With r²SCAN+D3(BJ), we obtain for C3H3IO2 in Cmce a theoretical energy gap of 2.93 eV.
Calculations on Y3Ni2MnAl3 intermetallic in P-62m (-1.5% biaxial strain in the (0001) plane) with MACE-MPA-0 (machine-learned potential) yield an atomic volume of 18.8 Å^3/atom.
Calculations on Nb4Mo3Ru2 intermetallic in P-3m1 with MS-PBEl yield an electronic DOS in a window of about ±0.2 eV centered on the Fermi energy of 0.604 states/eV per atom.
With MACE-MPA-0 (machine-learned potential), we obtain for lanthanum nickel gallium germanide (La2NiGa4Ge2) in I4/mmm a Voigt–Reuss–Hill shear modulus of 37.81 GPa, a polycrystalline Young's modulus (Hill) of 95.03 GPa, a C11 of 113.7 GPa, a C12 of 48.00 GPa, a C13 of 34.31 GPa and a C33 of 125.4 GPa.
With r²SCAN+D3(BJ), we obtain for RbVOI4 in C2/m a heat of formation of -1.37 eV/atom.
Calculations on MgPd5Zn2 intermetallic in I4/mmm with r²SCAN yield an atomic volume of 14.6 Å^3/atom.
Calculations on lanthanum nickel gallium silicide (La2Ni4GaSi3) in P-4m2 with MACE-MPA-0 (machine-learned potential) yield a heat of formation of -0.75 eV/atom.
Calculations on CO2 in Pnma (at 0.5 GPa) with HSE06+D3 yield an atomic volume of 14.4 Å^3/atom. When CO2 (Pa-3) at ambient pressure is measured, the volume is 14.82 Å³/atom (150 K, diffraction).
Calculations on molybdenum cobalt silicide (MoCoSi) in Pnma with HSE06 yield an electronic DOS in a window of about ±0.4 eV centered on the Fermi energy of 0.495 states/eV per atom.
With HSE06, we obtain for Rb6GaBAs4 in C2 (on the lattice of Cs6GaBAs4) a theoretical energy gap of 1.38 eV.
Calculations on ramsdellite TiO2 in Pnma (+3% uniaxial strain along [010], other dimensions held) with DD-r²SCANH yield a theoretical lowest direct bandgap of 4.514 eV. Experiment gives unstrained TiO2 (anatase, I41/amd) a smallest direct gap of 3.98 eV (experiment quoted from earlier work).
With G0W0+BSE, we obtain for C3H5N9 in P-1 (-3% biaxial strain in the (001) plane) an exciton binding energy (lowest direct state) of 1.459 eV, an optical gap (lowest bright exciton) of 5.766 eV and an index of refraction at 589 nm (excitons included) of 1.666.
With vdW-DF2, we obtain for Sn5Se6 in R-3m a theoretical energy gap of 0.00 eV.
With Stillinger-Weber (force field), we obtain for Hg2Zn3Se3Te2 in Cm a compression modulus of 62 GPa.
Calculations on Cd5ZnSSe5 in P3m1 with SevenNet-0 (machine-learned potential) yield a lowest zone-centre optic mode frequency (negative when imaginary) of 21.33 cm⁻¹.
Calculations on strontium magnesium oxide (SrMg2O3) in Immm (on the lattice of BaMg2O3) with HSE06 yield a theoretical energy gap of 4.53 eV.